DFT results

formula & space group & system & lab value & functional & remark & volume [A^3/atom] \\
\hline
2H-ScCuO$_{2}$ & - & +2.4% biaxial strain parallel to (10$\bar{1}$0) & unstrained ScCuO2 (P63/mmc): volume = 12.79 Å³/atom (300 K, diffraction) & r²SCAN & - & 13.1 \\
G-phase Zr$_{6}$Co$_{7}$Al$_{16}$ & - & - & - & PBE & - & 15.1 \\
HfWCSi & R3m & - & - & PET-OMAD-S (machine-learned potential) & - & 14.0 \\
PbCdGeS4 & I-4 & - & - & PET-MAD-S 1.6 (machine-learned potential) & - & 28.4 \\
rhombohedral MgZnHf$_{2}$O$_{6}$ & R3 & - & - & PBEsol & - & 11.4 \\
trigonal tellurium & - & - & volume = 34.00 Å³/atom (diffraction) & PBE+D3(BJ) & - & 31.8 \\
hexagonal Be$_{2}$LuN$_{2}$Cl & P$\bar{6}$m2 & - & - & PET-MAD-S 1.6+D3(BJ) (machine-learned potential) & - & 11.1 \\
HfZrO4 & Pc & +0.5% uniaxial strain along [001] & - & PET-MAD-S 1.6 (machine-learned potential) & - & 11.3 \\
tetragonal MnSn$_{2}$ (manganese distannide) & I4/mcm & - & volume = 20.13 Å³/atom (diffraction) & PBEsol & - & 18.8 \\
monoclinic WTi$_{3}$ & P2/m & - & - & LDA & - & 15.7 \\
Mg2CaHgO4 & R3m & - & - & SevenNet-l3i5 (machine-learned potential) & - & 12.1 \\
orthorhombic TiHf$_{2}$NbS$_{8}$ & Cmm2 & - & - & optB88-vdW & - & 21.5 \\
orthorhombic AuAlTeSe & Pmm2 & P = 6 GPa & - & PET-OMAD-S+D3(BJ) (machine-learned potential) & - & 20.2 \\
rhombohedral BaGeF$_{6}$ (barium hexafluorogermanate) & R$\bar{3}$m & - & volume = 13.63 Å³/atom (diffraction) & WC & - & 13.8 \\
trigonal HgZn$_{3}$Te$_{4}$ & P3m1 & - & - & SevenNet-l3i5+D3(BJ) (machine-learned potential) & - & 29.9 \\
tetragonal SnGeO$_{4}$ & P$\bar{4}$2$_{1}$m & - & - & PBEsol & - & 10.8 \\
tetragonal NaLaTi$_{2}$O$_{6}$ (sodium lanthanum titanate) & P4/mmm & - & - & MACE-MPA-0 (machine-learned potential) & - & 12.0 \\
Ti3W3Al2C4 & P-3m1 & - & - & PET-OMat-S (machine-learned potential) & - & 12.5 \\
cubic perovskite BaMoO$_{3}$ & Pm$\bar{3}$m & P = 2 GPa & - & PET-MAD-S 1.6 (machine-learned potential) & - & 13.0 \\
cubic CoAl$_{3}$ & Pm$\bar{3}$m & uniaxial [111] strain of -2.4% & - & EAM (force field) & - & 14.2 \\
ScInGaAlS6 & R3 & -1% biaxial strain in the (11-20) plane & - & PET-OMAD-S+D3(BJ) (machine-learned potential) & - & 18.6 \\
orthorhombic SrTiO$_{3}$ (strontium titanium oxide) & Amm2 & +2% biaxial strain parallel to (010) & unstrained SrTiO3 (Pm-3m): volume = 11.91 Å³/atom (diffraction) & PBE & - & 12.7 \\
monoclinic PbGeO$_{3}$ (lead metagermanate) & Cm & uniaxial [100] strain of +2% & unstrained PbGeO3 (R-3): volume = 17.08 Å³/atom (293 K, diffraction) & PBE & doubtful: it relaxed to a cell whose proportions differ from the given one's by over 8% & 16.7 \\
orthorhombic Sn$_{2}$Si$_{3}$Ge$_{5}$ & Imm2 & uniaxial [010] strain of -1.5% & - & r²SCAN & - & 23.7 \\